Simulation summary

DFT (r2SCAN) predicts that lithium orthoniobate (space group Imm2) has an average electron effective mass of 0.70 m_e. DFT (r2SCAN) gives SnGe₃Se₂Te₂ (space group R3m) a mh* (harmonic average over directions) of 0.180 m_e. r²SCAN+D3(BJ) predicts that GaAl₃N₃P (space group Amm2) (at 1.5 GPa) has a V/N of 12.6 A^3/atom. hybrid DFT (HSE06) predicts that Ca₄AlCo₃O₁₀ (calcium aluminum cobalt oxide) (space group Cm) has a net spin moment of 0.44 μ_B/atom. MACE-MPA-0 (machine-learned potential) predicts that Ta₃C₂S (space group P6₃/mmc) has a bulk modulus B of 270 GPa. hybrid DFT (HSE06) predicts that Ta₂NbRu intermetallic (space group P4/mmm) has a DOS within ~0.2 eV of EF of 0.378 states/eV per atom and an average Fermi velocity of 6.930 10⁵ m/s. MACE-MPA-0 (machine-learned potential) gives L21 TiFe₂Sn (+1.8% shear strain between [001] and [110]) a wavenumber of the lowest-lying optical phonon at the Brillouin zone centre (negative if imaginary) of 223.6 cm^-1. DFT (PBEsol) gives Sc₆Se₅S (space group P-62m) a ΔHf of -1.73 eV/atom. hybrid DFT (HSE06) predicts that magnesium metastannate (space group P2₁/m) (-0.8% uniaxial strain along [010]) (remark: without LO-TO splitting) has a maximum zone-center phonon frequency (no LO-TO splitting) of 733 cm^-1. AFQMC predicts that BaCa₂O₃ (barium calcium oxide) (space group Immm) has a cohesive energy of 5.280 eV/atom. In experiments on BaMn2Bi2 (ThCr2Si2-type, I4/mmm) at ambient pressure, the ordered moment is 3.83 μB (single crystal, for Mn, 4 K, single-crystal neutron diffraction). DFT (r2SCAN) gives BaMn₂Bi₂ intermetallic (space group I4/mmm) (at 0.5 GPa) a highest spin moment of any atom of 4.367 μ_B. DFT (PBEsol) gives Hf₂PtPd intermetallic (space group P4/mmm) a V/N of 17.8 A^3/atom. hybrid DFT (HSE06) gives Pt₃IrSi₂ (platinum iridium silicide) (space group Cm) (remark: doubtful: it includes the strain energy of another functional's geometry) a ΔHf of -0.88 eV/atom. PET-OMAD-S (machine-learned potential) predicts that Ti₃Mo intermetallic (space group Imma) has a V/N of 15.8 A^3/atom. BEEF-vdW predicts that RbNaZnS2 (space group C2/c) has a computed energy gap of 2.39 eV. DFT-LDA gives AlNbPt₂ intermetallic (space group P4/mmm) a Debye temperature ΘD from the average sound velocity of 333.4 K. DFT (PBEsol) gives Mg3ZnS2Te2 (space group C2) an average electron effective mass of 0.18 m_e. hybrid DFT (HSE06) gives In₄GaP₂Sb₃ (space group R3m) (+0.8% biaxial strain in the (0001) plane) a computed energy gap of 0.00 eV. vdW-DF-cx predicts that RbK₄AuAs₂ (rubidium potassium gold arsenide) (space group R-3m) (on the lattice of RbK4AuSb2) has a computed energy gap of 0.36 eV. DFT-LDA predicts that H₂AlBr₅ (space group P1) has a V/N of 24.1 A^3/atom. DFT (r2SCAN) predicts that Bi₂GeS (space group I-42d) (on the lattice of Tl2GeS) has a mean nearest-neighbor separation of 2.692 Å and an average of the 4 shortest interatomic distances from the Bi site of 2.702 Å. DFT (r2SCAN) predicts that beta-TaNO (space group P2₁/c) (+2% biaxial strain in the (001) plane) has an energy relative to the unstrained structure of 14.51 meV per atom and a mean in-plane normal stress in the tension-positive convention of 10.55 GPa. PET-OMAD-S (machine-learned potential) predicts that yttrium scandate (space group R3c) has a G_VRH of 72.94 GPa, an E_Hill of 188.4 GPa, an elastic stiffness c11 of 292.0 GPa, an elastic stiffness c12 of 141.3 GPa, an elastic stiffness c13 of 92.98 GPa and an elastic stiffness c33 of 178.1 GPa. DFT (r2SCAN) gives BaSr₂La₃N₃O₃ (space group Cm) a theoretical density of 6.044 g/cm^3, a mean nearest-neighbor separation of 2.528 Å, an a-axis length of 6.499 Å, a cell parameter along the b axis of 11.30 Å, a c lattice constant of 6.490 Å and a β angle of the conventional unit cell of 109.2 °. DFT (r2SCAN) predicts that RbK3Na2P2 (space group P3m1) has a V/N of 31.2 A^3/atom. DFT-LDA gives K2NbRuO6 (space group Fm-3m) a DOS within ~0.2 eV of EF of 0.524 states/eV per atom. PBEsol+DMFT gives Ta2Nb3W (space group R-3m) a long-time d-shell moment in the paramagnet (maximum over sites) of 0.000 μ_B, a largest instantaneous d-shell magnetic moment of 1.718 μ_B and a mass enhancement factor of 1.039. DSH gives CaGa2O4 (space group Cmcm) (on the lattice of CaIn2O4) a computed energy gap of 3.69 eV. DFT (PBEsol) predicts that half-Heusler TiIrSb has a ΔHf of -0.81 eV/atom. r²SCAN+rVV10 predicts that Ca₃NP (space group P6₃/mmc) has a ΔHf of -1.14 eV/atom. As measured, unstrained Ag3PS4 (Pmn21) has a band gap of 2.43 eV (powder, diffuse reflectance). DFT (r2SCAN) gives silver thiophosphate (space group Pmn2₁) (+1.5% biaxial strain in the (001) plane) a computed direct band gap of 1.537 eV. r²SCAN+D3(BJ) predicts that InAl₃Ga₂N₆ (indium aluminum gallium nitride) (space group Cm) has a static k value of 9.4.